Calculated properties

formula & space group & case & theory & result & experimental value \\
\hline
IrSe2 & Pnma & - & r²SCAN0 & E_f -0.57 eV atom⁻¹ & - \\
erlichmanite (OsS2) & - & - & AM05 & calculated band gap 0.00 eV & optical gap = 2.0 eV (300 K, direct) \\
NaSc(SeO3)2 & Pnma, orthorhombic & - & vdW-DF3-opt2 & cell length a 12.653 Å; length of lattice vector b 5.527 Å; c-axis length 8.152 Å & a = 12.807, b = 5.465, c = 8.141 Å (298 K, diffraction, on the paper's own axes) \\
intermetallic CeNi2Al3 & P6/mmm, hexagonal & - & B3LYP & magnetic moment per atom 0.16 Bohr magnetons per atom & - \\
scheelite-type PbMoO4 & - & - & r2SCAN & average volume per atom 15.0 Å³/atom & volume = 14.90 Å³/atom (diffraction) \\
barium manganese arsenide BaMn2As2 & I4/mmm, tetragonal & - & r²SCAN+rVV10 & cohesion energy 4.05 eV atom⁻¹ & - \\
Mg2GeSe4 & Pnma & on the r2SCAN structure & CAM-B3LYP & calculated band gap 5.11 eV & band gap = 2.02 eV (orthorhombic, single crystal) \\
intermetallic MnNi & P4/mmm, tetragonal & - & PBE0 & magnetic moment per atom 2.50 Bohr magnetons per atom & - \\